Simulation summary

[MS2] W5B21 (P63/m): bulk modulus = 299 GPa
[r2SCAN0] tetragonal Heusler Rh2FeSn: a-axis length = 4.145 Å, c lattice constant = 6.858 Å [experiment: a = 4.15, c = 6.912 Å (tetragonally distorted Heusler, 293 K)]
[OFR2] osmium (#194): speed of sound for longitudinal waves = 5.94 km/s, transverse sound velocity vt = 3.48 km/s, Debye temperature = 478 K [experiment: longitudinal speed of sound = 5750 m/s (polycrystal, 293 K), transverse speed of sound = 3340 m/s (hcp), Debye temperature = 467 K (compiled low-temperature limit)]
[AFQMC] fluorite calcium fluoride, structure from r2SCAN relaxation: cohesive energy E_coh = 5.45 eV per atom [experiment: cohesive energy = 1548 kJ/mol (298 K, enthalpy of atomization at 25 C)]
[PBEsol, harmonic, on the crystal relaxed again in that] α-copper gallium oxide: frequency of the highest optical mode at Γ with LO–TO splitting = 736 cm-1
[PBE+D3] orthoferrosilite (ferrous metasilicate) (remark: D3 may have made this false; it relaxed far from the starting structure; in its own antiferromagnetic order): net magnetic moment μ = 0.00 μ_B/atom
[revPBE+D3] chalcopyrite silver indium diselenide: a-axis length = 6.106 Å, c lattice constant = 11.776 Å [experiment: a = 6.095, c = 11.69 Å (chalcopyrite, 298 K)]
[r2SCAN+D4] tetragonal TlSe (I4/mcm): calculated Eg = 0.40 eV [experiment: band gap = 0.75 eV (tetragonal)]
[r2SCAN+rVV10] Zn2Mo3O8 (#186): calculated Eg = 1.92 eV [experiment: band gap = 1.55 eV (single crystal, photoelectrochemical photocurrent spectrum)]
[r2SCAN+D4] calcium metavanadate (#12): calculated Eg = 3.20 eV
[PBE+D3] Pb4Ga4GeS12 (#114): a-axis length = 12.689 Å, c lattice constant = 6.040 Å [experiment: a = 12.673, c = 6.128 Å (tetragonal)]
[optB88-vdW] double perovskite barium nickel tungstate (remark: in its own antiferromagnetic order): net magnetic moment μ = 0.00 μ_B/atom